Calculated properties

Ga6Se7 [P21/m], at 8 GPa | PBEsol0 | calculated E_gap: 0.5 eV
Pb2OS [R-3m] | PBEsol | calculated E_gap: 0.0 eV
SnGe3Si2N8 [Pm], +1.2% (001) biaxial strain | mBJ | calculated E_gap: 3.5 eV
Cd3SeTe2 [Imm2], at 4 gigapascals | PBEsol0 | calculated E_gap: 2.2 eV
ZnMnTe2 (zinc manganese telluride) [Pmmm], +2.25% (010) biaxial strain | HSE06 | calculated E_gap: 0.0 eV [measured: unstrained ZnMnTe2 (alloy, F-43m): optical gap = 2.0 eV (UV-vis-NIR absorption edge)]
Ti-Mo-Pt compound Ti2MoPt [Fm-3m] | r2SCAN | calculated E_gap: 0.0 eV
VNbC2 (vanadium niobium carbide) [P-6m2], -1.5% (0001) biaxial strain | PBE | calculated E_gap: 0.0 eV
carbon dioxide (CO2) [P6222], at 9 gigapascals | mBJ | calculated E_gap: 8.4 eV
SrAl2TiO6 [Imm2], at 3 GPa | PBE | calculated E_gap: 2.1 eV
MoGeSi [Cmmm], -1.2% uniaxial strain along [001] | PBE | calculated E_gap: 0.0 eV
CoPt2Ni3Si6 (cobalt platinum nickel silicide) [P4mm] | r2SCAN | calculated E_gap: 0.0 eV
LaLuSc2O6 (lanthanum lutetium scandium oxide) [P-3m1], +0.5% (0001) biaxial strain | LAK | calculated E_gap: 3.6 eV